Computed values

Compound & Space group & Case & Functional & Result & experiment \\
\hline
epsilon-InSe & P-6m2, No. 187 & - & r2SCAN+rVV10 & magnetization M 0.00 μ_B/atom & - \\
NdCuOTe & P4/nmm, No. 129 & temperature: 300 & HSE06 & largest eigenvalue of the κ$_l$ tensor at room temperature (HSE06 + BTE) 2.28 W m-1 K-1; direction-averaged LTC in the isotopically pure limit at room temperature (phonon BTE at the HSE06 level) 1.78 W m-1 K-1; fraction of the scattering of heat-carrying phonons arising from four-phonon (4ph) processes in an HSE06 Boltzmann transport calculation at room temperature 22.4 %; phonon mean free path at 50% cumulative lattice thermal conductivity at room temperature (BTE, HSE06) 3.5 nm; a-axis lattice thermal conductivity at room temperature (BTE, HSE06) 2.28 W m-1 K-1; lattice contribution to the thermal conductivity along b at room temperature (Boltzmann transport, HSE06 hybrid functional) 2.28 W m-1 K-1 & - \\
langasite Ba$_3$Fe$_3$TaSi$_2$O$_{14}$ & - & - & r²SCAN & mass per unit volume 5.17 g cm⁻³; energy relative to competing phases 0 meV per atom; atomisation energy per atom 6.11 eV per atom & - \\
ScIrGe & P-62m, No. 189 & - & r²SCAN & modulus of elasticity in shear 96 GPa; tensile modulus 243 GPa & - \\
Ge$_2$Mn$_2$Y & #139 & - & r²SCAN & mass per unit volume 6.30 g cm⁻³; atomisation energy per atom 4.26 eV per atom & density = 6.63 g/cm³ (ThCr2Si2 type, powder, 293 K, from lattice constants, neutron diffraction) \\
Sr$_2$Pt$_2$In & C2/c, No. 15 & - & r2SCAN, from the optical spectrum & intraband plasma frequency 2.41 eV & - \\
Bi$_2$MgSnO$_6$ & R3, No. 146 & - & r2SCANh & computed min. direct gap 4.51 eV; bandgap calculated with spin–orbit coupling (SOC) 3.84 eV; mass per unit volume 8.21 g cm⁻³; energy relative to competing phases 36 meV per atom & - \\
Li2Y4InGe4 & C2/m & (100) surface & r²SCAN & γ$_{surf}$ 1.04 J m⁻² & - \\
BaAu2Sn2 & P4/nmm & - & r2SCAN, for the best-conducting or the mean polarisation & E$_{pl}$ of the lowest plasmon mode (best-conducting or average polarization) 11.09 eV & - \\
As$_4$S$_4$ & C2/c, No. 15 & - & HSE06 & computed band gap 2.37 eV & As4S4 (P21/c): band gap = 2.4 eV (single crystal, photoconductivity threshold) \\
Ba$_2$PaO$_4$ & Pbam, No. 55 & (210)-oriented surface & r²SCAN & γ$_{surf}$ 0.67 J m⁻² & - \\
TiWNi6 & P-6m2 & - & r²SCAN & average volume per atom 11.5 Å³/atom & - \\